Simulation summary

## β-ZnP2 (P21/c), Ag substituting for Zn (site 2 of 2), 1 in 16
DFT (PBEsol) results
calculated widest gap near the Fermi level: 0.679 eV
calculated gap between filled and empty levels: 0.000 eV
experiment: undoped ZnP2 (beta, monoclinic, P21/c): band gap = 1.6 eV (exciton optical spectroscopy)

## rhombohedral ZnRh3Ca2 (R-3m), neutral Rh on the Zn site, 24-atom host supercell
BEEF-vdW results
density of states within about 0.4 eV of the Fermi level: 0.761 states/eV per atom

## rhombohedral In3Te4 (R-3m), Sn dopant on an In site (site 1 of 2), 1 out of 12
HSE06+D3(BJ) results
remark: doubtful
density of states within about 0.4 eV of the Fermi level: 0.182 states/eV per atom

## rhombohedral Tl2SrO2 (R-3m)
r2SCAN+D4 results
mean electron mass: 0.27 electron masses

## trigonal VZr6Sb2 (P31m), neutral interstitial H, 27-atom host supercell
DFT-LDA results
density of states within about 0.4 eV of the Fermi level: 0.876 states/eV per atom

## monoclinic Au6La (C2/c)
HSE06 hybrid DFT results
density of states within about 0.4 eV of the Fermi level: 0.309 states/eV per atom

## tetragonal Ru2Ti3 (P4/mmm), (110) slab, 6.5-Å-thick slab
HSE12 results
work function: 4.5 eV

## monoclinic Mo2Nb6Ta (C2/m), (100) slab, 4.9-Å-thick slab
HSE06 hybrid DFT results
density of states within about 0.2 eV of the Fermi level: 0.613 states/eV per atom

## orthorhombic MgCaSrP2 (Cmc21)
PET-OMat-S (machine-learned potential) results
shear modulus (Hill average): 29.77 GPa
Young's modulus (Hill average): 72.95 GPa
Poisson's ratio (Hill average): 0.225
longitudinal speed of sound in a polycrystal: 5.450 km/s
transverse speed of sound in a polycrystal: 3.247 km/s
elastic Debye temperature: 365.2 K

## CaSiN2 (I-42d), Sb substituting for Si, 1 in 16
DFT (PBEsol) results
substitution energy: 6.1 eV

## Y3Co2 (P-3m1)
DFT (PBEsol) results
density of states within about 0.2 eV of the Fermi level: 0.656 states/eV per atom

## orthorhombic PtIr5 (Cmmm), (010) slab, 17.3-Å-thick slab
PET-OMat-S (machine-learned potential) results
surface energy: 3.0 J/m²

## tetragonal PdBaP (I41md)
r2SCAN meta-GGA results
lattice constant a: 4.436 Å
lattice constant c: 14.68 Å
density: 6.315 g/cm³
mean distance to the nearest neighbour: 2.731 Å
shortest distance between two atoms: 2.457 Å

## CuB2C8N8 (C2/m), sheet, 1 layer
SOGGA results
net moment: 0.1 μB per atom

## hexagonal Ru3Co3Ge2Si (P-62m)
optPBE-vdW results
remark: doubtful: the cell and its end members may not have kept one structure
energy of mixing from Ru6Ge2Si and Co6Ge2Si in the P-62m structure: 5.842 meV/atom

## tetragonal CuNiZr4 (P4/mcc), (101) slab, 6.0-Å-thick slab
r2SCAN meta-GGA results
density of states within about 0.2 eV of the Fermi level: 1.155 states/eV per atom

## hexagonal NiCa2Si3 (P-62m)
DFT (PBEsol) results
calculated band gap: 0.0 eV

## rhombohedral TiCaF6 (R-3), Ta dopant on a Ti site, 1 out of 4
r2SCAN meta-GGA results
largest spin moment on one atom: 0.270 μB

## monoclinic Ag2Se3STa2O14 (Pm)
MACE-MPA-0+D3(BJ) (machine-learned potential) results
shear modulus (Hill average): 28.89 GPa
Young's modulus (Hill average): 68.21 GPa
highest zone-centre vibration of the computed cell: 906.1 cm⁻¹
energy of mixing from AgSe2TaO7 and AgS2TaO7 in the Cmcm structure: 1.008 meV/atom
Poisson's ratio (Hill average): 0.180

## Ta2N (P-31m)
DFT-LDA results
density of states within about 0.4 eV of the Fermi level: 0.377 states/eV per atom

## orthorhombic Pd2Ni2Pt4Mg (Imm2)
HSE06 hybrid DFT results
remark: doubtful
energy of formation: -0.4 eV per atom

## trigonal W2SSe3 (P3m1), neutral W vacancy (site 1 of 4), 48-atom host supercell, chemical potentials taken from the elemental phases
PET-OMat-S (machine-learned potential) results
remark: doubtful: it includes the strain energy of another functional's geometry
defect formation energy: 4.2 eV

## trigonal Al6Cu2MoNb3 (P3m1)
optB88-vdW results
density of states within about 0.4 eV of the Fermi level: 0.353 states/eV per atom

## VSnS2Se2 (P2/m)
vdW-DF-C09 results
volume: 21 Å³ per atom

## monoclinic Ti5HfN4O6 (Cm), Ge dopant on a Ti site (site 2 of 5), 1 out of 15
r2SCAN meta-GGA results
substitution energy: 5.0 eV

## tetragonal Ni2YLa2B2N3 (I4/mmm)
DFT-LDA results
remark: doubtful: it includes the strain energy of another functional's geometry
energy of formation: -1.3 eV per atom

## orthorhombic WYN3 (Ama2), (100) slab, 5.6-Å-thick slab
HSE06 hybrid DFT results
mean distance to the nearest neighbour: 1.927 Å
distance between the film's outermost nuclei: 4.019 Å
shortest distance between two atoms: 1.747 Å

## orthorhombic Zn4MgS4Se (Imm2)
DFT (PBEsol) results
remark: without LO-TO splitting
top optical phonon: 395 cm⁻¹

## chalcopyrite MgSiP2, Nb dopant on a Mg site, 1 out of 10
DFT (PBEsol) results
net spin moment of the cell: 1.071 μB
largest spin moment on one atom: 0.578 μB

## monoclinic RbGeF2Cl (P21/m)
HISS results
remark: doubtful
mean electron mass: 1.07 electron masses

## monoclinic Cd3PbSe4 (Pm)
HISS results
calculated widest gap near the Fermi level: 1.471 eV
calculated gap between filled and empty levels: 1.471 eV

## rhombohedral GeCr2VSe6 (R3)
r2SCAN meta-GGA results
density of states within about 0.4 eV of the Fermi level: 0.331 states/eV per atom
spin polarisation near the Fermi level: 37.91 %
largest spin moment on one atom: 3.049 μB